tetragonal ordered Mg0.5Hg0.5S (space group P-4m2) was studied in r2SCAN, where its formation energy equals -0.92 eV/atom.
Within PBE, SrWS4 (space group I41/a) is found to have a formation energy of -0.98 eV/atom.
cubic ordered Cs0.75Rb0.25H (space group Pm-3m) was studied in PBEsol, where its formation energy equals -0.19 eV/atom.
Within MACE-MPA-0 (machine-learned potential), tetragonal Zr2VN3 (space group I4/mmm) (remark: not the ground state) is found to have a formation energy of -1.45 eV/atom.
Lu2VPO8 (space group I-4m2) was studied in PBEsol, where its formation energy equals -3.08 eV/atom.
cubic lithium bismuthide was studied in PBEsol, where its formation energy equals -0.57 eV/atom. Measurements on it find a formation enthalpy of -55.5 kcal/mol (298 K).
Within r2SCAN, tetragonal ZnCa2P2 (space group I4/mmm) (remark: doubtful) is found to have a formation energy of -1.00 eV/atom.
WC-type molybdenum phosphide was studied in PBE, where its formation energy equals -0.67 eV/atom.
tetragonal Ru3TaAl2 (space group P4/mmm) was studied in PBEsol, where its formation energy equals -0.65 eV/atom.
Cu2Mg Laves phase was studied in PW91, where its formation energy equals -0.16 eV/atom. Experimentally, Cu2Mg (Fd-3m) has a formation enthalpy of -33.55 kJ/mol (calorimetry).
Within PBE, tetragonal CuRhWTi (space group P4mm) (remark: doubtful: it includes the strain energy of another functional's geometry) is found to have a formation energy of -0.13 eV/atom.
Within PET-OMat-S (machine-learned potential), trigonal TaMoC2 (space group P-3m1) is found to have a formation energy of -0.13 eV/atom.
rhombohedral NbVCS (space group R3m) was studied in r2SCAN, where its formation energy equals -0.86 eV/atom.
tetragonal AlGa2InP4 (space group I-42m) was studied in PBEsol, where its formation energy equals -0.39 eV/atom.
orthorhombic W2CSi (space group Pmm2) was studied in r2SCAN, where its formation energy equals 0.13 eV/atom.
Within PBEsol, γ-TiCu (space group P4/nmm) is found to have a formation energy of -0.15 eV/atom. As measured, it has a formation enthalpy of -19.2 kJ/mol, or -0.0995 eV/atom (powder, high-temperature calorimetry).